DFT results

WSe2 (P-6m2), +1.8% shear strain between [11-20] and [1-100] by rev-vdW-DF2 => orientationally averaged effective hole mass (harmonic average) 1.000 m0, strain energy E_s 1.605 meV/atom, shear stress 1.342 GPa [measured: WSe2 (2H (Bernal-stacked) bilayer, P63/mmc): hole mass 0.38 m_e (few layers, 2 layers, scanning SET compressibility)]
C10H6O2 (P-1), at 0.5 GPa by rVV10 => orientationally averaged effective hole mass (harmonic average) 1.502 m0
Sr₂ZrTiO₆ (Fm-3m, #225) by r2SCAN (remark: doubtful) => orientationally averaged effective hole mass (harmonic average) 1.237 m0
Na₂MgCdF₆ (R3, #146) by LDA (remark: doubtful) => orientationally averaged effective hole mass (harmonic average) 6.512 m0
Rb₂KNaCu₂P₂ (Pm, #6) by PBEsol => orientationally averaged effective hole mass (harmonic average) 1.755 m0
CaPdCl₄ (I4/mcm, #140) by PBEsol => orientationally averaged effective hole mass (harmonic average) 1.839 m0
ScPb₂TaO₆ (I4/m, #87) by r2SCAN => orientationally averaged effective hole mass (harmonic average) 0.753 m0, E − E(Fm-3m) -15.21 meV/atom
Ca₂CN₂H₂ (P-3m1, #164) by PBEsol => orientationally averaged effective hole mass (harmonic average) 1.488 m0, G_H 19.81 GPa, modulus of elasticity (Hill average) 53.54 GPa, elastic tensor component C11 94.65 GPa, elastic tensor component C12 31.85 GPa
Cs₄RbCuSb₂ (R-3m, #166), under uniaxial strain of +1% in the [1-100] direction by PBEsol (remark: doubtful) => orientationally averaged effective hole mass (harmonic average) 0.814 m0
GdAgS2 (R-3m) by PBEsol+SOC => orientationally averaged effective hole mass (harmonic average) 0.292 m0, largest atomic spin magnetic moment 6.701 μ_B, maximum magnitude of the site-projected orbital moment 0.046 μ_B
Sc3Ga2Al3P8 (Cmm2), +0.8% biaxial strain in the (001) plane by LDA => orientationally averaged effective hole mass (harmonic average) 1.547 m0
NaTaO₃ (sodium metatantalate) (Cmmm, #65) by AM05 => orientationally averaged effective hole mass (harmonic average) 2.086 m0
CClN (Imm2, #44) by r2SCAN+D4 => orientationally averaged effective hole mass (harmonic average) 1.584 m0
C₂₄H₅₆BiI₉N₄ (P-1, #2), under uniaxial strain of +1.5% in the [010] direction by PBEsol (remark: doubtful) => orientationally averaged effective hole mass (harmonic average) 3.080 m0
NbI₅ (niobium(V) iodide) (P-1, #2), at 4 GPa by r2SCAN+D3(BJ) => orientationally averaged effective hole mass (harmonic average) 0.421 m0
Ge2BiNbO6 (R3) by r2SCAN+rVV10 => orientationally averaged effective hole mass (harmonic average) 0.768 m0
K3BAs2 (C2/c) by PBEsol => orientationally averaged effective hole mass (harmonic average) 0.948 m0
dolomite CaMgC₂O₆ (R-3, #148), under uniaxial strain of -0.8% in the [11-20] direction by r2SCAN (remark: doubtful) => orientationally averaged effective hole mass (harmonic average) 3.932 m0
CdHgZn₆Te₈ (Cm, #8), under uniaxial strain of -1.5% in the [010] direction by PBEsol => orientationally averaged effective hole mass (harmonic average) 0.192 m0, strain energy E_s 1.253 meV/atom, σ_uniaxial (tensile > 0) -0.854 GPa
In₂BAl₅N₈ (Cm, #8) by r2SCAN => orientationally averaged effective hole mass (harmonic average) 1.103 m0
Ga₄AlAs₅ (I-4, #82), (001) biaxial strain, ε = +1.5% by r2SCAN => orientationally averaged effective hole mass (harmonic average) 0.141 m0, strain energy E_s 3.698 meV/atom, average of the two in-plane principal stresses (tension taken as positive) 1.770 GPa
PbSnS₂ (Amm2, #38), +2% (001) biaxial strain, out-of-plane dimension fixed by r2SCAN+rVV10 => orientationally averaged effective hole mass (harmonic average) 0.240 m0, strain energy E_s 8.012 meV/atom, average of the two in-plane principal stresses (tension taken as positive) 2.465 GPa
Al₂SSe₂ (I4₁md, #109), at 1 GPa by GLLB-SC => orientationally averaged effective hole mass (harmonic average) 0.539 m0
C₅H₅FBrN (P2₁/m, #11), at 3 GPa by LDA => orientationally averaged effective hole mass (harmonic average) 1.920 m0